Computed values

zinc-blende HgSe (space group F-43m), +3% biaxial strain in the (001) plane by DFT (PBE) -> volume per atom 31.5 Å³/atom [measured: unstrained HgSe (F-43m): volume = 27.98 Å³/atom (diffraction)]
titanium(IV) selenide, 2D slab by rSCAN (remark: doubtful) -> work function 5.48 eV
BaSrPb2O6 (space group P4/mmm) by DFT-LDA -> E_form -1.98 eV per atom
InGa3Se3S (space group P3m1, #156), (0001) in-plane biaxial strain of -2% by HSE06@PBE -> calculated Eg^dir 1.897 eV
Gd2CoGa4Al4 (space group P4/mmm, #123) by DFT (PBE) -> lattice constant a 4.255 angstrom, unit-cell edge length c 11.15 angstrom, crystallographic density Dx 6.251 g/cm^3, mean nearest-neighbour distance 2.755 angstrom, shortest bond length from Co to its first coordination sphere 2.491 angstrom, d_max from Co to its first coordination shell 2.491 angstrom
GaAl2N3 (space group Cm), -2.4% uniaxial strain along [100] by SevenNet-l3i5 (machine-learned potential) -> total energy per atom referenced to zero strain 5.547 meV atom⁻¹, σ_uniaxial (tensile > 0) -6.736 GPa
ordered Sn0.25Ge0.625Si0.125 (space group P3m1, #156), -2.4% (0001) biaxial strain, out-of-plane dimension fixed by DFT (PBEsol) -> mean nearest-neighbour distance 2.461 angstrom, shortest bond length from Ge to its first coordination sphere 2.401 angstrom, d_max from Ge to its first coordination shell 2.624 angstrom
ordered InP0.5As0.5 (space group P-4m2, #115) by r2SCAN+D3(BJ) -> E_form -0.36 eV per atom
spinel cadmium aluminum oxide by DFT-LDA (remark: doubtful) -> reciprocal of the direction-averaged inverse hole effective mass 0.719 mₑ
MnBiSbTe4, 2D slab by DFT (PBE) -> lattice constant a 4.295 angstrom, mean nearest-neighbour distance 2.973 angstrom, vertical distance between the top and bottom atoms 10.77 angstrom, shortest bond length from Bi to its first coordination sphere 3.043 angstrom, d_max from Bi to its first coordination shell 3.312 angstrom
GeSb2Se2Te2, 2D slab by r2SCAN meta-GGA -> calculated bandgap energy 0.54 eV
antifluorite Mg2Sn (space group Fm-3m) by DFT (PBEsol) -> G_VRH 28.35 GPa, aggregate Young's modulus Y (VRH) 70.12 GPa, C11 76.87 GPa, C12 28.16 GPa, C44 31.37 GPa, Voigt-Reuss-Hill Poisson ratio ν_VRH 0.237 [measured: shear modulus = 34.2 GPa (Voigt average from measured stiffnesses), C11 = 82.4 GPa, C12 = 20.8 GPa (sound velocities), C44 = 36.6 GPa (sound velocities)]
ordered Ta0.25Nb0.75Co2 (space group R3m, #160), (0001) in-plane biaxial strain of +3% by r2SCAN meta-GGA -> calculated bandgap energy 0.00 eV
TiAlN2 (space group P4/mmm, #123) by PET-OMat-S (machine-learned potential) -> G_VRH 155.2 GPa, aggregate Young's modulus Y (VRH) 377.6 GPa, C11 479.9 GPa, C12 96.85 GPa, C13 124.2 GPa, C33 357.4 GPa [measured: Ti0.5Al0.5N (alloy): Young's modulus = 450 GPa (film, approximate, sputtered coating, residual stress -1.5 GPa)]
KLaTi2O6 (space group I-42m, #121), (001) in-plane biaxial strain of +3% by HSE06 hybrid DFT -> calculated bandgap energy 3.26 eV
Re2MoO9 (space group P4/mmm), -2% uniaxial strain along [110] by MACE-MPA-0 (machine-learned potential) -> total energy per atom referenced to zero strain 3.357 meV atom⁻¹, σ_uniaxial (tensile > 0) -3.871 GPa
ordered PbS0.5Te0.5 (space group P4/mmm, #123) by LAK (remark: doubtful: it includes the strain energy of another functional's geometry) -> E_form -0.48 eV per atom
Pb4Cd2Se4TeS (space group Amm2, #38) by MACE-MPA-0 (machine-learned potential) -> volume per atom 28.8 Å³/atom
HfZrMo4N6 (space group R3, #146), (0001) in-plane biaxial strain of -0.8% by PET-OMat-S (machine-learned potential) -> total energy per atom referenced to zero strain 1.947 meV atom⁻¹, mean biaxial stress (tension positive) -3.689 GPa
BaPb3 (space group R-3m, #166), under +2.25% shear between [0001] and [11-20] by PET-MAD-S 1.6 (machine-learned potential) -> total energy per atom referenced to zero strain 0.793 meV atom⁻¹, shear stress 0.324 GPa
Bi2YAlO6 (space group P4/mmm, #123) by CHGNet 0.3.0 (machine-learned potential) -> volume per atom 13.7 Å³/atom
Li2TaNbS6 (space group Pmc2_1, #26) by HSE06 hybrid DFT -> calculated bandgap energy 1.44 eV
ordered MoS1.5Te0.5 (space group Imm2, #44) by PBE+D3(BJ) -> volume per atom 19.2 Å³/atom
InGaAsSb (space group R3m, #160), uniaxially strained by +2% along [0001], zero transverse strain by DFT (PBEsol) -> density of states within about 0.2 eV of the Fermi energy 0.128 states/eV per atom, total energy per atom referenced to zero strain 3.401 meV atom⁻¹, σ_uniaxial (tensile > 0) 1.920 GPa